Computed values

revTPSS run on manganese bismuthide (P63/mmc, hexagonal), at 6 GPa finished: density of states within about 0.2 eV of the Fermi level = 0.445 states/eV per atom, mean Fermi velocity = 6.157 10⁵ m/s, spin polarisation near the Fermi level = 9.55 %, largest spin moment on one atom = 3.326 μB [experimental value: MnBi (P63/mmc) at ambient pressure: ordered moment 3.5 μB (single crystal, for Mn, 300 K, single-crystal neutron diffraction)]
r2SCAN run on Co3 Rh3 Ta1 W1 (P-4m2, tetragonal) finished: density of states within about 0.2 eV of the Fermi level = 0.387 states/eV per atom, spin polarisation near the Fermi level = -73.69 %, largest spin moment on one atom = 1.259 μB
vdW-DF-cx run on Cu1 O2 Sn1 (P4/nmm, tetragonal) finished: density of states within about 0.2 eV of the Fermi level = 0.393 states/eV per atom
vdW-DF-cx run on Pt3NiGe2Si2 (Pm), +1.6% biaxial strain in the (010) plane, other dimensions held finished: density of states within about 0.2 eV of the Fermi level = 0.304 states/eV per atom, energy relative to the unstrained cell = 8.277 meV/atom, mean in-plane stress, positive in tension = 5.231 GPa
PBEsol+U run on rutile chromium(IV) oxide, uniaxially strained by +0.5% along [001] finished: density of states within about 0.2 eV of the Fermi level = 0.131 states/eV per atom, spin polarisation near the Fermi level = 100 %, largest spin moment on one atom = 2.340 μB
vdW-DF run on Se4 Ta1 V1 (Cmmm, orthorhombic) finished: density of states within about 0.2 eV of the Fermi level = 0.672 states/eV per atom, spin polarisation near the Fermi level = 77.54 %, largest spin moment on one atom = 1.885 μB
PBEsol run on C4 Si3 Ta1 (Cm, monoclinic) finished: density of states within about 0.2 eV of the Fermi level = 0.285 states/eV per atom
rSCAN run on C2 Hf1 (P6/mmm, hexagonal) finished: density of states within about 0.2 eV of the Fermi level = 0.259 states/eV per atom, mean Fermi velocity = 9.365 10⁵ m/s
PBE run on TaAs (P-62m) finished: density of states within about 0.2 eV of the Fermi level = 0.384 states/eV per atom, Drude plasma energy (mean over directions) = 2.510 eV, Drude plasma energy (in the basal plane) = 2.571 eV, Drude plasma energy (along c) = 2.385 eV, resistivity times mean free path, ρλ (mean over directions) = 26.70 10⁻¹⁶ Ω m², resistivity times mean free path, ρλ (in the basal plane) = 25.51 10⁻¹⁶ Ω m²
revPBE run on tetrairon mononitride (Pm-3m, cubic) finished: density of states within about 0.2 eV of the Fermi level = 1.285 states/eV per atom, spin polarisation near the Fermi level = -35.32 %, largest spin moment on one atom = 2.867 μB [experimental value: ordered moment 2.98 μB (fcc, for Fe, 300 K, one of two Fe sublattices)]
rev-vdW-DF2 run on Ge1 In2 Sn1 Te5 (R3m, rhombohedral) finished: density of states within about 0.2 eV of the Fermi level = 0.308 states/eV per atom
r2SCAN run on Y1 Zn2 (Fd-3m, cubic) finished: density of states within about 0.2 eV of the Fermi level = 0.582 states/eV per atom, shear modulus (Hill average) = 44.40 GPa, Young's modulus (Hill average) = 111.5 GPa, elastic constant C11 = 126.5 GPa, elastic constant C12 = 50.67 GPa, elastic constant C44 = 49.36 GPa
r2SCAN run on Hf2 Mo1 N4 Zr1 (P4mm, tetragonal) finished: density of states within about 0.2 eV of the Fermi level = 0.405 states/eV per atom
PBEsol run on Nb1 Pb1 S2 (P63/mmc, hexagonal) finished: density of states within about 0.2 eV of the Fermi level = 0.320 states/eV per atom
optB88-vdW run on tungsten mononitride (P63mc, hexagonal), biaxial ε_∥ = +3%, (0001) plane finished: density of states within about 0.2 eV of the Fermi level = 0.717 states/eV per atom, mean Fermi velocity = 3.632 10⁵ m/s
PBEsol run on Ge1 Pd4 Pt2 Si2 (Amm2, orthorhombic) finished: density of states within about 0.2 eV of the Fermi level = 0.216 states/eV per atom